{"formula": "spinel ZnGa2O4", "sg": "#227", "xc": "hybrid DFT (HSE06)", "static εr": 10.5, "expt.": "static permittivity = 10.5 (microwave Hakki-Coleman resonator)"}
{"formula": "AgIO3", "sg": "#29", "case": "geometry: r2SCAN-rVV10", "xc": "B3LYP", "theoretical smallest direct gap [eV]": 4.21, "expt.": "band gap = 3.4 eV (approximate value)"}
{"formula": "KLuW2O8", "sg": "#15", "xc": "MS2", "a-axis length [angstrom]": 10.609, "b-axis length [angstrom]": 10.252, "lattice parameter c [angstrom]": 7.467, "beta [deg]": 130.79, "expt.": "a = 10.576, b = 10.214, c = 7.487 Å (single crystal, single-crystal X-ray diffraction, on the paper's own axes)"}
{"formula": "skutterudite LaRu4Sb12", "xc": "PBEsol, Reuss's bound at 300 K, on the crystal relaxed again in that", "bulk modulus B0 [GPa]": 102, "expt.": "bulk modulus = 98 GPa"}